Within vdW-DF-cx, Fe2Pt2PdNi3 [Pmm2] (-4.5% uniaxial strain along [001]) is found to have a theoretical band gap of 0.00 eV.
ordered ScIn0.5Ga0.5O3 [P-3m1] (+1.5% uniaxial strain along [11-20]) was studied in GGA-PBE, where its volume equals 12.6 Å³ per atom.
MgZnO2 [P3m1] (on the lattice of CdZnO2) was studied in GGA-PBEsol, where its theoretical minimum vertical band gap equals 1.145 eV. In the lab, MgZnO2 (alloy, P63mc) shows a band gap of 4.5 eV (film).
Within PET-MAD-S 1.6+D3(BJ) (machine-learned potential), a two-dimensional (2D) nanosheet of WSTe (-0.5% biaxial strain in its plane) is found to have a lowest q = 0 optical phonon frequency ν_opt (minus sign if imaginary) of 151.1 cm⁻¹.
Within HSE06 hybrid DFT, a two-dimensional (2D) nanosheet of HfS2 (+0.75% uniaxial strain in its plane, at right angles to a shortest lattice vector) is found to have an electron affinity χ of 4.89 eV.
Li16TaNbP8O [R3] (+0.5% biaxial strain in the (0001) plane) was studied in GGA-PBEsol, where its volume equals 15.8 Å³ per atom.
Within optB88-vdW, a sheet of PbSe (+2.4% biaxial strain in its plane) is found to have a VBM depth below vacuum of 4.92 eV.
Within HSE06 hybrid DFT, Mn2PI [Cm] is found to have a theoretical band gap of 1.88 eV.
W6AlSiC4 [P-6m2] (+1% uniaxial strain along [1-100]) was studied in GGA-PBEsol, where its mean lateral strain ε_lat equals -0.310 %.
brookite (TiO2) was studied in HSEsol, where its theoretical band gap equals 3.81 eV. Experiment gives it a band gap of 3.2 eV (brookite, approximate).
ZrTiO4 [Cm] (+1.6% uniaxial strain along [010]) was studied in GGA-PBEsol, where its maximum first-shell O–neighbour separation r_max equals 2.289 angstrom and its mean lateral strain ε_lat equals -0.416 %.
Zn5S3Se2 [R3m] (+2% uniaxial strain along [1-100]) was studied in GGA-PBE, where its volume equals 21.7 Å³ per atom.
fcc Au was studied in DFT-LDA, where its volume equals 16.6 Å³ per atom. In experiments on it, the volume is 16.88 Å³/atom (293 K, diffraction).
Ti3VO8 [Cmmm] (+1.2% biaxial strain in the (001) plane) was studied in GGA-PBEsol, where its maximum site-projected spin moment equals 0.817 Bohr magnetons, its energy relative to the unstrained structure equals 2.982 meV per atom and its mean biaxial stress (tension positive) equals 4.319 GPa.
Te2Ta2S9 [Fdd2] was studied in r2SCAN meta-GGA, where its harmonic average of the effective mass of holes over crystal directions equals 1.065 mₑ.
Within SCAN, FeAlNAs [P3m1] (remark: not the ground state) is found to have a theoretical band gap of 0.00 eV.
Within WC, HfZr [P-6m2] (remark: doubtful: it includes the strain energy of another functional's geometry) is found to have a formation energy per atom of 0.01 eV per atom.
Within rev-vdW-DF2, ordered Sn0.5Ge0.5S [P4/nmm] is found to have a volume of 23.5 Å³ per atom.
ordered Cd0.75Hg0.25S [P3m1] (+2% uniaxial strain along [11-20]) was studied in GGA-PBEsol, where its harmonic average of the effective mass of holes over crystal directions equals 0.200 mₑ, its energy relative to the unstrained structure equals 1.392 meV per atom and its σ (uniaxial, tension positive) equals 0.963 GPa.
GeSi5 [P3m1] (+2% biaxial strain in the (0001) plane, other dimensions held) was studied in GGA-PBE, where its theoretical minimum vertical band gap equals 0.421 eV.
TiAl [P-6m2] was studied in PET-OMat-S (machine-learned potential) (remark: without LO-TO splitting), where its highest optical phonon frequency at Γ equals 352 cm⁻¹.
Within r2SCAN meta-GGA, ScPb2TaO6 [Pmm2] is found to have a conduction-band effective mass of 0.34 mₑ.
Ag [Fm-3m] was studied in optB88-vdW, where its bulk modulus B equals 91 GPa. Measurements on Ag (Fm-3m) find a bulk modulus of 100.7 GPa (298 K, isothermal).
MoSiC2 [P-4m2] was studied in GGA-PBE, where its formation energy per atom equals 0.39 eV per atom.